First-principles data

| formula | symmetry | case | experiment | functional | remark | result |
|---|---|---|---|---|---|---|
| Ta<sub>3</sub>Bi<sub>2</sub>S<sub>6</sub> | P6<sub>3</sub>/mcm | neutral S antisite on the Bi site, calculated in a cell of 44 atoms | - | DFT (r2SCAN) | - | D(E) averaged from about 0.4 eV below to about 0.4 eV above E<sub>F</sub> 0.325 states/eV per atom |
| Ni<sub>2</sub>Mo<sub>3</sub>O<sub>8</sub> | P6<sub>3</sub>mc | substitutional Sb impurity at the Mo site, 1/6 substitution | undoped Ni2Mo3O8 (polar hexagonal A2Mo3O8 (kamiokite type), P63mc): band gap 1.7 eV (single crystal, optical transmittance) | DFT (r2SCAN) | - | calculated largest gap near E<sub>F</sub> 0.401 eV |
| GaBP<sub>2</sub> | P3m1 | - | - | DFT (r2SCAN) | - | m<sub>h</sub>* (harmonic average over directions) 0.331 mₑ |
| FeAl5 | I4/mcm | - | - | HISS | - | D(E) averaged from about 0.4 eV below to about 0.4 eV above E<sub>F</sub> 0.402 states/eV per atom |
| wurtzite GaAs | - | substitutional Ag impurity at the Ga site, 1/18 substitution | - | r²SCAN+rVV10 | doubtful | ΔE<sub>sub</sub> 2.3 eV |
| BaSiF<sub>6</sub> (11-20) surface | R-3m | 3.6 Å slab | - | DFT (r2SCAN) | - | conduction band minimum below the vacuum level 1.4 eV |
| Sn<sub>3</sub>Ge<sub>5</sub>Si<sub>4</sub> | Cm | neutral missing Ge atom (site 3 of 5), supercell size: 36 atoms, reference: pure elements | - | DFT (PBEsol) | doubtful | defect formation enthalpy ΔH<sub>f</sub> 1.5 eV |
| RuWPt<sub>4</sub>Al<sub>8</sub> | C2/m | - | - | DFT (PBEsol) | - | D(E) averaged from about 0.4 eV below to about 0.4 eV above E<sub>F</sub> 0.489 states/eV per atom; alloy formation enthalpy from the R-3m parent compounds RuPt<sub>2</sub>Al<sub>4</sub> and WPt<sub>2</sub>Al<sub>4</sub> 7.576 meV/atom |
| MgVO3 | Cmcm | (110) surface, 18.6 Å film | - | DFT (r2SCAN) | - | magnetic moment 0.2 μ_B/atom |
| TiMoS<sub>3</sub>Se | R3m | neutral O in an interstitial position, supercell size: 24 atoms, reference: pure elements | - | TM | doubtful: it includes the strain energy of another functional's geometry | defect formation enthalpy ΔH<sub>f</sub> -1.7 eV |
| Cs2Ni3S4 | Fmmm | (110) surface, 10.1 Å film | - | hybrid DFT (HSE06) | doubtful: the run may have ended in a false, metastable or unconverged electronic or spin state | largest single-site spin moment (m<sub>max</sub>) 0.814 Bohr magnetons |
| MoSeTe | Pnnm | sheet, 1-layer | - | HSE06+D3 | - | ionization energy 5.4 eV |
| WCoNi<sub>2</sub> | I4/mmm | - | - | r²SCAN-L | - | D(E) averaged from about 0.2 eV below to about 0.2 eV above E<sub>F</sub> 0.791 states/eV per atom; ⟨v<sub>F</sub>⟩ 2.668 10⁵ m/s |
| ZrMo<sub>3</sub>S<sub>5</sub>Te<sub>3</sub> | P3m1 | neutral S self-interstitial, calculated in a cell of 36 atoms | - | r²SCAN+D3(BJ) | - | D(E) averaged from about 0.4 eV below to about 0.4 eV above E<sub>F</sub> 0.213 states/eV per atom; spin polarisation of the electronic states near the Fermi level 8.40 %; largest single-site spin moment (m<sub>max</sub>) 0.300 Bohr magnetons |
| Ti<sub>2</sub>PdAl<sub>8</sub> | P4/mmm | substitutional Hf impurity at the Ti site, 1/8 substitution | - | r²SCAN-L | - | D(E) averaged from about 0.4 eV below to about 0.4 eV above E<sub>F</sub> 0.467 states/eV per atom |
| MgZrPd | P31m | - | - | DFT (r2SCAN) | doubtful: the average over energy may be far from the value at the Fermi level itself, and can even change the other way | D(E) averaged from about 0.4 eV below to about 0.4 eV above E<sub>F</sub> 0.794 states/eV per atom |
| ScTiTaO<sub>6</sub> (100) surface | P4<sub>2</sub>nm | 4.7 Å slab | - | GAM | - | ionization energy 7.7 eV |
| CmCl<sub>3</sub> (0001) surface | P6<sub>3</sub>/m | 10.3 Å slab | - | DFT (r2SCAN) | - | surface energy 0.4 J m⁻² |
| RbMoBr<sub>6</sub> | R-3m | - | - | BEEF-vdW | - | volume 36 Å3/atom |
| InRhF6 | C2/m | sheet, 3 layers | - | DFT (LDA) | - | ionization energy 7.3 eV |
| Sc2Pd2Pb | P4/mbm | neutral N interstitial, 30-atom cell, from the pure elements | - | vdW-DF-C09 | doubtful: it includes the strain energy of another functional's geometry | defect formation enthalpy ΔH<sub>f</sub> -1.4 eV |
| MgAs<sub>2</sub> | I4<sub>1</sub>22 | substitutional Sc impurity at the Mg site, 1/8 substitution | - | hybrid DFT (HSE06) | - | calculated largest gap near E<sub>F</sub> 1.171 eV; calculated energy of the lowest unoccupied state relative to the highest occupied state 0.000 eV |
| K2Li2ThS4 | C2/m | (010) surface, 8.2 Å film | - | DFT (PBEsol) | - | calculated lowest direct band-gap energy E<sub>dir</sub> 1.442 eV |
| Ti3FeIr2 | P4/mmm | (101) surface, 14.0 Å film | - | DFT (r2SCAN) | - | D(E) averaged from about 0.2 eV below to about 0.2 eV above E<sub>F</sub> 0.668 states/eV per atom |